Simulation summary

Ba2Cu2HfSeS4 (space group C2/m, #12) / DFT-PBEsol / bulk modulus B0: 58 GPa
GaAl3N4 (space group P-4m2), -1.2% biaxial strain in the (001) plane / DFT-PBEsol / atomic volume: 10.6 Å3/atom
L12 CoPt3, +3% biaxial strain in the (001) plane / hybrid DFT (HSE06) / near-Fermi-level density of states (DOS, window half-width ≈ 0.2 eV): 0.486 states/eV per atom / DOS spin polarization near EF: -9.21 % / largest atomic spin magnetic moment: 2.515 μ_B / E_strained − E_unstrained: 15.00 meV atom⁻¹ / mean in-plane stress (negative in compression): 5.904 GPa [lab value: unstrained CoPt3 (Pm-3m): ordered moment = 1.64 μB (for Co, polarized neutron diffraction)]
TiAg3 (space group P63/mmc, #194) / hybrid DFT (HSE06) / near-Fermi-level density of states (DOS, window half-width ≈ 0.4 eV): 0.485 states/eV per atom / DOS spin polarization near EF: 23.88 % / largest atomic spin magnetic moment: 1.565 μ_B
SrCaAu2Zn (space group Imm2, #44) / DFT-PBEsol (remark: without LO-TO splitting) / highest Γ-point phonon frequency: 163 cm⁻¹
delafossite LaCuO2 / OFR2 / atomic volume: 17.7 Å3/atom [lab value: volume = 18.10 Å³/atom (diffraction)]
Ni3Sn (space group P63/mmc) / DFT-PBEsol / ρ(300 K): 10.8 μΩ cm [lab value: resistivity = 6.5 μΩ cm (single crystal, 300 K, resistivity with current along c)]
AuPSe2 (space group P1) / rev-vdW-DF2 / near-Fermi-level density of states (DOS, window half-width ≈ 0.4 eV): 0.227 states/eV per atom